First-principles data

crystal  symmetry  case  theory  volume [Å³/atom]  measured
trigonal CaH₂Se₂  P3̄m1  -  r2SCAN+rVV10  21.7  -
trigonal NaLiZnTe₂  P3m1  (0001) in-plane biaxial strain of +1.5%  PBEsol  26.0  -
rhombohedral selenium (Se)  R3̄m  -  MACE-MPA-0+D3(BJ) (machine-learned potential)  24.6  Se (P21/c): volume 30.28 Å³/atom (diffraction)
cubic Os₃Si  Fm3̄m  -  r2SCAN+rVV10  13.7  -
WRu2Pt  Amm2  -1% biaxial strain in the (001) plane  PET-OMat-S (machine-learned potential)  14.6  -
trigonal Ag₂CeN₂  P3̄m1  -  TM  14.8  -
CuAu-ordered Ga2PAs  P-4m2  +1% biaxial strain in the (001) plane  r2SCAN+rVV10  21.5  -
NiCu6  C2/m  -  HSE12  11.7  -
monoclinic Cs₂InSb  P2₁/m  -  PET-OMAD-S (machine-learned potential)  46.7  -
rhombohedral Cu₄Sn  R3̄m  -  HSE06  15.2  -
orthorhombic Ta₉Cu  Cmmm  at 4.5 GPa  r2SCAN  17.1  -
cubic Ni₃AgIn₄  Im3̄m  -  r2SCAN+rVV10  16.1  -